Simulation summary

r²SCAN gives CsMnO3 (Pbcm, #57) a ρ_calc of 4.15 g/cm³, an energy relative to the most stable decomposition products of 104 meV/atom and a cohesion energy of 4.28 eV per atom.

r²SCAN gives K3OsN3 (Cmcm, #63) a ρ_calc of 3.82 g/cm³, an energy relative to the most stable decomposition products of -160 meV/atom and a cohesion energy of 3.87 eV per atom.

HSE06 predicts that SrCuCoF7 (C2/c, #15) has a largest atom-resolved magnetic moment of 3.14 Bohr magnetons, a Js of 0.00 T and a magnetic energy difference ΔE = E_other − EFM (lowest-energy other order) of -23 meV per magnetic atom.

r²SCAN gives Th2Bi (P4/nmm, #129) a magnetization M of 0.00 Bohr magnetons per atom.

r²SCAN+rVV10 gives Si2(CN2)N2 (C2, #5) a magnetization M of 0.00 Bohr magnetons per atom.

r²SCAN gives GdAu3 (Pmmn, #59) a magnetization M of 0.00 Bohr magnetons per atom.

When RbPb2Br5 (I4/mcm) is measured, the optical gap is 3.51 eV (tetragonal layered, powder, optical absorption spectroscopy). r²SCAN+rVV10 predicts that RbPb2Br5 (I4/mcm, #140) has a calculated smallest direct gap of 3.48 eV.

HSE06 gives YbBrF (P4/nmm, #129) a calculated smallest direct gap of 3.12 eV.